DFT results

crystal  symmetry  case  lab value  functional  remark  top zone-centre optical mode [1/cm]
Hf2RuN3  Immm, No. 71  constrained to the Hf2NbN3 lattice  -  PET-MAD-S 1.6 (machine-learned potential)  without LO-TO splitting  498
Sc2N  P63mc, No. 186  -  -  DFT-PBEsol  without LO-TO splitting  473
lutetium arsenate  P4/nbm, No. 125  -  LuAsO4 (I41/amd): highest zone-centre phonon 905 cm⁻¹ (polarised Raman)  DFT-PBEsol  without LO-TO splitting  788
KZn4P2As  P4/mmm  on the lattice of RbZn4P2As  -  DFT-PBEsol  without LO-TO splitting  307
GeSi5C2  Pmm2  +3.6% uniaxial strain along [100], other dimensions held  -  GFN1-xTB (tight binding)  without LO-TO splitting  526
C54 TiGe2  Fddd  +2% biaxial strain in the (100) plane  -  DFT (LDA)  without LO-TO splitting  294
Be2Zn3SSe4  R3m, No. 160  -  -  DFT-r2SCAN  without LO-TO splitting  549
HgGa2S2Se2  C2  at 1 GPa  -  DFT-PBEsol  without LO-TO splitting  347